Heusler Zn2AgAu by LDA => volume 15 Å^3/atom [expt.: volume = 15.60 Å³/atom (diffraction)]
PtLi in P-6m2, hexagonal by PBEsol => Debye temperature from elastic wave velocities 300.6 K
Zr3HfN4 in Pm-3m, cubic by PBEsol => electronic DOS in a window of about ±0.4 eV centered on the Fermi energy 0.317 states/eV per atom, G_H 165.0 GPa, Young's modulus (Voigt–Reuss–Hill average) 412.7 GPa, Γ-point frequency of the computational cell's topmost phonon branch 512.8 1/cm, mixing enthalpy with respect to Fm-3m ZrN and Fm-3m HfN 2.157 meV per atom, isotropic Poisson ratio (VRH) 0.251
HfSiC2 in P3m1, trigonal, +3% strain applied along the [1-100] axis by PET-OMat-S (machine-learned potential) => strain energy per atom 6.421 meV per atom, uniaxial stress (tension positive) 5.291 GPa
NaCl-type barium monoselenide, +1% (001) biaxial strain by LDA => calculated minimum direct energy gap 1.963 eV [expt.: unstrained BaSe (NaCl structure, Fm-3m): smallest direct gap = 3.66 eV (2 K, at X)]
B2NP in Amm2, orthorhombic, -1.5% strain applied along the [100] axis by LDA => strain energy per atom 3.615 meV per atom, uniaxial stress (tension positive) -7.317 GPa
Be5Co in F-43m by LDA => bulk modulus B_0 164 GPa
CsAu in Pm-3m by PBE => hole effective mass (harmonic mean over directions) 0.151 m0
RbYS2 in R-3m, -3% biaxial strain in the (0001) plane by PBEsol => C33 99.11 GPa, C44 30.49 GPa, strain energy per atom 15.61 meV per atom, average in-plane normal stress (+ tensile, − compressive) -3.235 GPa, isotropic Poisson ratio (VRH) 0.261, v_L (polycrystal) 4.939 km s⁻¹
cubic boron monophosphide, +0.75% strain applied along the [111] axis by HSE06@PBE => calculated band gap 2.0 eV [expt.: unstrained BP (F-43m): band gap = 2.0 eV (298 K)]
CuAl2 (copper dialuminide) in P4/mmm, tetragonal by PBE => calculated band gap 0.0 eV [expt.: CuAl2 (CuAl2 type, I4/mcm): band gap = 0 eV (a metal, no gap)]
B2 RuTi by r²SCAN => volume 14 Å^3/atom [expt.: volume = 14.42 Å³/atom (diffraction)]